Calculated properties

Experiment gives unstrained CuO2Sc (3-layer polytype, R-3m) an optical gap of 3.88 eV (powder, UV-vis absorption spectra). DFT-HSE06 predicts that hexagonal delafossite CuO2Sc (+1.5% uniaxial strain along [0001], other dimensions held) has a calculated minimum direct band gap of 3.804 eV, an energy relative to the unstrained structure of 3.076 meV per atom and a uniaxial stress (tension positive) of 5.542 GPa.
DSH predicts that AlAs2In in P3m1 has a calculated minimum direct band gap of 1.433 eV.
DFT-r2SCAN predicts that HfSi4Ti in F222 (-1.2% biaxial strain in the (001) plane) has a lattice parameter a of 4.853 Å, a b-axis length of 8.321 Å, a cell length c of 8.756 Å, a crystallographic density D_x of 6.362 g cm⁻³, an average nearest-neighbour interatomic distance of 2.581 Å and a minimum distance from Si to its nearest neighbors of 2.562 Å.
DFT-HSE06 predicts that C8Si7W in P3m1 (remark: doubtful: it includes the strain energy of another functional's geometry) has an enthalpy of formation of -0.1 eV atom⁻¹.
DFT (LDA) predicts that PbSb2SrZn in Cmc2_1 has an optical reflectance for 589 nm light of 56.36 %, a RI at 589 nm of 4.337, an extinction coefficient at 589 nm of 3.357, a RI at 193 nm of 0.545 and an extinction coefficient at 193 nm of 1.881.
DFT-r2SCAN predicts that a sheet of C3NH5I (on the lattice of C3NH5Br) (remark: doubtful) has a hole eff. mass (directional harmonic avg.) of 2.267 m_e.
DFT-PBEsol predicts that Mg2Pb2S2TeSe in Pm (remark: doubtful) has a hole eff. mass (directional harmonic avg.) of 0.305 m_e.
HISS+SOC predicts that Au4Si in I4/m has an atomic volume of 17 A^3/atom.